Calculated properties

## MoSTe, sheet, -2% uniaxial strain along a shortest lattice vector
PBE results
remark: doubtful
EA: 4.8 eV

## alpha-cristobalite germanium dioxide (space group P41212)
PBE results
compression modulus: 20 GPa
experiment: GeO2 (amorphous): bulk modulus 23 GPa

## cubic MoCoSi (space group F-43m)
PET-OMat-S (machine-learned potential) results
v_L (polycrystal): 6.101 km s⁻¹
shear sound speed (polycrystalline): 3.051 km s⁻¹
Debye temperature derived from elastic moduli: 420.7 K

## orthorhombic ordered BaZr0.5Ti0.5O3 (space group Amm2), biaxially strained by -2% in the (100) plane
PET-MAD-S 1.6+D3(BJ) (machine-learned potential) results
wavenumber of the lowest-lying optical phonon at the Brillouin zone centre (negative if imaginary): 81.36 cm^-1

## 3C-gallium phosphide
WC results
volume: 21 Å³ per atom
experiment: volume 20.24 Å³/atom (diffraction)

## ZrTiSe4 (space group P-4m2), at 3 GPa
PET-OMAD-S (machine-learned potential) results
volume: 21 Å³ per atom
experiment: ZrTiSe4 (P2/m) at ambient pressure: volume 23.13 Å³/atom (diffraction)

## trigonal ordered MoS0.75SeTe0.25 (space group P3m1)
GFN1-xTB (tight binding) results
remark: doubtful: it relaxed to a cell whose proportions differ from the given one's by over 8%; without LO-TO splitting
maximum zone-center phonon frequency (no LO-TO splitting): 369 cm^-1

## monoclinic ordered PtNiGe0.5Si1.5 (space group Pm)
PBE results
volume: 14 Å³ per atom

## monoclinic cuprous chromite (space group C2/m), biaxially strained by +1% in the (001) plane
PBEsol results
electron effective mass: 0.88 m_e

## orthorhombic TaW (space group Cmmm), under uniaxial strain of -1.5% in the [100] direction
PBEsol results
density of states N(E) averaged over approximately E_F ± 0.2 eV: 0.689 states/eV per atom
avg. Fermi velocity v_F: 6.853 10⁵ m/s
elastic strain energy: 3.025 meV/atom
uniaxial stress (+ tensile, − compressive): -4.232 GPa

## Cs2Nb2I3Br3 (space group Amm2)
LDA results
remark: without LO-TO splitting
maximum zone-center phonon frequency (no LO-TO splitting): 295 cm^-1

## rhombohedral NaAsNF (space group R3m)
r2SCAN results
ρ_calc: 4.216 g cm⁻³
average nearest-neighbor distance: 2.082 Å
unit-cell edge length a: 3.108 Å
lattice parameter c: 18.50 Å
average F-site bond length (6 nearest neighbors): 2.444 Å